Computed values

MS-PBEl run on PdTa in P4/nmm, Pb_Ta, 1/16 substitution (remark: doubtful: it includes the strain energy of another functional's geometry) finished: substitutional energy = 1.24 eV
DFT-PBEsol run on CuInMn2Se4 in I-42m finished: a-axis length = 5.709 Å, unit cell dimension c = 11.52 Å [measured: a = 5.811, c = 11.574 Å (powder X-ray diffraction)]
DFT-HSE06 run on PtTa8 in Fmmm finished: density of states within about 0.4 eV of the Fermi energy = 0.684 states/eV per atom
HSE06+D3(BJ) run on Cl6CuIr in C2/m, neutral V_Ir, 32 atoms per supercell, pure elements as reference (remark: doubtful: it includes the strain energy of another functional's geometry) finished: E_f = 6.25 eV